compound, space group, system, functional, result, lab value
MoNb2C, Cmcm, on the lattice of MoCr2C, GGA-PBEsol, DOS within ~0.2 eV of E_F 0.447 states/eV per atom, -
orthorhombic Bi2Se3, #62, uniaxial strain ε = -0.75% along [010], r2SCAN meta-GGA, lattice parameter along the a axis 12.39 angstrom; length of lattice vector b 4.105 angstrom; c-axis lattice parameter 11.65 angstrom; density 7.336 g/cc; average nearest-neighbour interatomic distance 2.768 angstrom; distance from selenium to the closest atom in its first coordination shell 2.715 angstrom, "Bi2Se3 (Pnma): a = 11.83, b = 4.09, c = 11.62 Å (diffraction, on the paper's own axes); unstrained Bi2Se3 (trigonal, R-3m): density = 7.4 g/cm³"